PET-OMAD-S (machine-learned potential) gives titania(B) (under uniaxial strain of +2% in the [010] direction) a volume of 11.9 Å³/atom. Experiment gives unstrained TiO2 (P42/mnm) a volume of 10.41 Å³/atom (diffraction).
PET-OMat-S (machine-learned potential) gives tetragonal Hg3 Pt1 Se3 Te1 (space group No. 123) a volume of 23.7 Å³/atom.
vdW-DF-C09 predicts that hexagonal ordered W0.5Mo0.5Se2 (space group No. 187) has a volume of 20.2 Å³/atom.
DFT (PBEsol) gives tetragonal Hf1 O9 Sr3 Ti2 (space group No. 123) (+1.6% (110) biaxial strain) a volume of 12.8 Å³/atom.
PET-MAD-S 1.6+D3(BJ) (machine-learned potential) gives β-magnesium arsenide (space group No. 164) (-2% (10-10) biaxial strain) a volume of 20.2 Å³/atom. Measurements on unstrained Mg3As2 (Pn-3m) find a volume of 22.70 Å³/atom (diffraction).
DFT (PBE) predicts that rhombohedral ordered RuGe0.75Si0.25 (space group No. 146) (+2% (11-20) biaxial strain) has a volume of 14.7 Å³/atom.
DFT (PBE) predicts that cubic Fe1 Sb1 V1 (space group No. 216) has a volume of 16.2 Å³/atom.
DFT (PBE) predicts that rhombohedral Ga1 Mg1 O4 Sc1 (space group No. 160) has a volume of 11.6 Å³/atom.
PET-OMAD-S (machine-learned potential) gives alpha2-Ti3Ga a volume of 15.7 Å³/atom. In experiments on it, the volume is 16.54 Å³/atom (diffraction).
PBE+D3(BJ) predicts that hexagonal Mo2 Se8 Ta1 W1 (space group No. 187) has a volume of 20.2 Å³/atom.
GFN1-xTB (tight binding) gives SiSn (space group Fm-3m) (-1.5% biaxial strain in the (001) plane) a volume of 19.0 Å³/atom.
PBE+D3(BJ) predicts that rhombohedral Bi2 I2 P2 Sn1 (space group No. 160) (at p = 3 GPa) has a volume of 26.7 Å³/atom.
DFT (PBEsol) predicts that tetragonal Cu1 Na1 Se1 (space group No. 129) has a volume of 18.4 Å³/atom. In the lab, Cu1 Na1 Se1 (P4/nmm) shows a volume of 19.11 Å³/atom (diffraction).
DFT (PBEsol) predicts that orthorhombic ordered Hf0.25Zr0.75O2 (space group No. 25) (+2.4% (100) biaxial strain) has a volume of 11.3 Å³/atom.
EAM (force field) gives cubic Al1 Cu2 Ni1 (space group No. 216) a volume of 13.0 Å³/atom.
DFT (PBEsol) gives A15 Ta3Au (+1.5% (110) biaxial strain) a volume of 17.6 Å³/atom. In the lab, unstrained Ta3Au (Pm-3n) shows a volume of 17.78 Å³/atom (diffraction).
rVV10 gives trigonal ordered Ge1.5Si0.5C (space group No. 156) (at p = 1 GPa) a volume of 15.8 Å³/atom.
DFT (PBEsol) predicts that orthorhombic Ge2 Se3 Sn1 (space group No. 71) has a volume of 23.0 Å³/atom.
DFT (PBE) predicts that orthorhombic Co6 Ge6 Y1 (space group No. 63) has a volume of 13.6 Å³/atom.
MACE-MPA-0 (machine-learned potential) predicts that trigonal Au1 O2 Y1 (space group No. 156) (remark: doubtful) has a volume of 16.6 Å³/atom.
PET-OMat-S (machine-learned potential) predicts that monoclinic Bi1 Cu1 Mn2 Se4 (space group No. 8) (under uniaxial strain of -1% in the [010] direction) has a volume of 26.7 Å³/atom.
SevenNet-0 (machine-learned potential) gives hexagonal ordered TaAs0.5P0.5 (space group No. 187) a volume of 16.7 Å³/atom.
PET-OMAD-S (machine-learned potential) gives zinc-blende AlP (space group F-43m) a volume of 20.5 Å³/atom.
PET-OMat-S (machine-learned potential) predicts that monoclinic Cu1 Ga1 O8 W2 (space group No. 3) has a volume of 11.2 Å³/atom.
DFT (PBE) predicts that Ag5CuSn2 (space group Pmm2) has a volume of 18.6 Å³/atom.
WC predicts that tetragonal F1 Nb4 O5 Tl1 (space group No. 123) has a volume of 13.3 Å³/atom.
PET-OMAD-S (machine-learned potential) predicts that TlSe-type In0.5Ga0.5Se (space group No. 140) (-4.5% (100) biaxial strain) has a volume of 23.4 Å³/atom.
PW91 predicts that rhombohedral bismuth (space group No. 166) has a volume of 37.1 Å³/atom. In experiments on Bi (R-3m), the volume is 34.99 Å³/atom (4 K, diffraction).
DFT (PBE) gives rhombohedral Co2 Ni1 Ru2 Si10 (space group No. 160) (under uniaxial strain of -1.5% in the [0001] direction) a volume of 13.7 Å³/atom.
r2SCAN+rVV10 gives tetragonal Al1 As2 Sc1 (space group No. 123) a volume of 19.6 Å³/atom.
GFN1-xTB (tight binding) predicts that hexagonal C6 Li1 (space group No. 191) (+3% (0001) biaxial strain) has a volume of 9.0 Å³/atom.
DFT-LDA gives monoclinic In1 N4 Sc1 Y2 (space group No. 10) (-1.5% (010) biaxial strain) a volume of 12.5 Å³/atom.